{"compound": "orthorhombic NiSi", "space_group": "Pnma", "method": "WC", "remark": "doubtful: it includes the strain energy of another functional's geometry", "ΔEf [eV/atom]": -0.57, "expt.": "formation enthalpy = -20.5 kcal/mol, or -0.444 eV/atom (298 K)"}
{"compound": "ordered Al0.5Ga0.5As", "space_group": "P-4m2", "method": "GGA-PBE", "ΔEf [eV/atom]": -0.41}
{"compound": "TaAs", "space_group": "I4_1md", "method": "MS2", "remark": "doubtful: it includes the strain energy of another functional's geometry", "ΔEf [eV/atom]": -0.60}
{"compound": "Sb2Se2Te", "space_group": "R-3m", "method": "PBE+D3(BJ)", "ΔEf [eV/atom]": -0.20}
{"compound": "Pd4Pt2Si3", "space_group": "Amm2", "method": "r²SCAN", "ΔEf [eV/atom]": -0.72}
{"compound": "HfPtGe2", "space_group": "Pmn21", "method": "PET-OMAD-S (machine-learned potential)", "ΔEf [eV/atom]": -0.54}
{"compound": "PtPdGeSi", "space_group": "Pmc21", "method": "LDA", "remark": "doubtful: it includes the strain energy of another functional's geometry", "ΔEf [eV/atom]": -0.56}
{"compound": "ordered AlAs0.75Sb0.25", "space_group": "Amm2", "method": "GGA-PBE", "ΔEf [eV/atom]": -0.38}
{"compound": "Sn8AuPd", "space_group": "C222", "method": "GGA-PBEsol", "ΔEf [eV/atom]": -0.21}
{"compound": "wolframite-type WZnO4", "method": "MS2", "remark": "doubtful: it includes the strain energy of another functional's geometry", "ΔEf [eV/atom]": -1.98, "expt.": "formation enthalpy = -1231 kJ/mol (298 K, Kubaschewski's thermochemical tables)"}
{"compound": "TaAsO5", "space_group": "Pnma", "method": "r²SCAN", "remark": "doubtful: it includes the strain energy of another functional's geometry", "ΔEf [eV/atom]": -2.23}
{"compound": "Al3In3Au2Co2", "space_group": "Pm", "method": "revPBE", "ΔEf [eV/atom]": -0.13}
{"compound": "ZrHf2Se6", "space_group": "C2/m", "method": "PBE+D3(BJ)", "ΔEf [eV/atom]": -1.34}
{"compound": "CuNiCo", "space_group": "P3m1", "method": "GGA-PBEsol", "ΔEf [eV/atom]": 0.06}
{"compound": "ordered Hf0.5Ti0.5Si2", "space_group": "Amm2", "method": "GGA-PBE", "ΔEf [eV/atom]": -0.55}
{"compound": "TiNi2Al", "space_group": "Fm-3m", "method": "GGA-PBE", "ΔEf [eV/atom]": -0.63}